First-principles data

Measurements on HfPt (Cmcm) find a formation enthalpy of -226 kJ/mol (experimental value quoted from Gachon et al.). When HfPt (P4/nmm, #129) is calculated with r2SCAN, the formation energy is -1.0 eV per atom. When Zn2SeTe (I-42d) is calculated with mBEEF, the formation energy is -0.6 eV per atom. We ran PBEsol on ScIr2In (P4/mmm) and found that its formation energy is -0.6 eV per atom. We ran PET-OMAD-S (machine-learned potential) on Cu3InGa2Te6 (Cm, #8) and found that its formation energy is -0.2 eV per atom.